Calculated properties

When ZnTe5 (Pmna) is calculated with PET-OMAD-S (machine-learned potential), the volume is 27.6 Å³/atom.
We ran r2SCAN on BaAl2SnO6 (P4/mmm) and found that its volume is 10.7 Å³/atom.
We ran PBEsol on VTa2CN2 (P3m1) and found that its volume is 10.2 Å³/atom.
We ran r2SCAN on InAl3O6 (R3) and found that its volume is 9.4 Å³/atom.
We ran TPSS on gold (Fm-3m) and found that its volume is 17.5 Å³/atom. Experiment gives Au (Fm-3m) a volume of 16.96 Å³/atom (diffraction).
When Bi2Al4O9 (Pbam) (-2% biaxial strain in the (001) plane) is calculated with PET-MAD-S 1.6 (machine-learned potential), the volume is 11.6 Å³/atom. Experiment gives unstrained Bi2Al4O9 (Pbam) a volume of 11.91 Å³/atom (300 K, diffraction).
We ran PBE+U on Sr7Ni2MnO12 (C2) and found that its volume is 14.3 Å³/atom.
We ran PET-OMAD-S+D3(BJ) (machine-learned potential) on Zn2SSe (R3m) (uniaxial strain ∥ [1-100]: +1.5%) and found that its volume is 20.2 Å³/atom.
We ran PBEsol on TaNb3N4 (Fmm2) and found that its volume is 10.6 Å³/atom.
We ran PET-OMat-S (machine-learned potential) on Al7PAs6 (R3m) (-1.2% uniaxial strain along [0001]) and found that its volume is 23.0 Å³/atom.
We ran SevenNet-0+D3(BJ) (machine-learned potential) on Sn2S3Se (Pmc21) (+1% uniaxial strain along [010]) and found that its volume is 23.2 Å³/atom.
When silicon carbide (P3m1) is calculated with GFN1-xTB (tight binding), the volume is 11.5 Å³/atom. Measurements on SiC (27-layer polytype, R3m) find a volume of 10.34 Å³/atom (diffraction).
When Hf2GeTiO8 (C222) is calculated with MACE-MPA-0 (machine-learned potential), the volume is 12.8 Å³/atom.
When Sc2InB2N5 (Immm) is calculated with r2SCAN, the volume is 10.0 Å³/atom.
We ran r2SCAN on yttrium niobate (P21) and found that its volume is 12.0 Å³/atom. Experiment gives YNbO4 (C2/c) a volume of 12.36 Å³/atom (diffraction).
We ran SevenNet-0 (machine-learned potential) on MgZnTe2 (P3m1) and found that its volume is 32.0 Å³/atom.